HSE06 run on In₃Al₂P₃As₂ (R3m), at 6 GPa (remark: without LO-TO splitting) finished: top zone-centre optical mode = 478 cm⁻¹
PBEsol run on Pb3SnS2Se2 (Cmmm) (remark: without LO-TO splitting) finished: top zone-centre optical mode = 215 cm⁻¹
PBEsol run on Ti2CoAl (F-43m) (remark: without LO-TO splitting) finished: top zone-centre optical mode = 343 cm⁻¹
r2SCAN run on Be₂Zn₃CdSe₂Te₄ (C2), -2% uniaxial strain along [100] (remark: without LO-TO splitting) finished: top zone-centre optical mode = 462 cm⁻¹
r2SCAN run on MgTaF6 (Fm-3m) (remark: without LO-TO splitting) finished: top zone-centre optical mode = 686 cm⁻¹
HISS run on CdGa2Se4 (P-42m) (remark: without LO-TO splitting) finished: top zone-centre optical mode = 281 cm⁻¹; vs lab value: CdGa2Se4 (I-4): highest zone-centre phonon 257 cm⁻¹ (single crystal, room-temperature Raman)
HSE06 run on Hf₂RuAu (Fm-3m) (remark: without LO-TO splitting) finished: top zone-centre optical mode = 140 cm⁻¹
HSE06+D3 run on Al₂S₂ClBr (Cm), +2.4% biaxial strain in the (010) plane, other dimensions held (remark: without LO-TO splitting) finished: top zone-centre optical mode = 575 cm⁻¹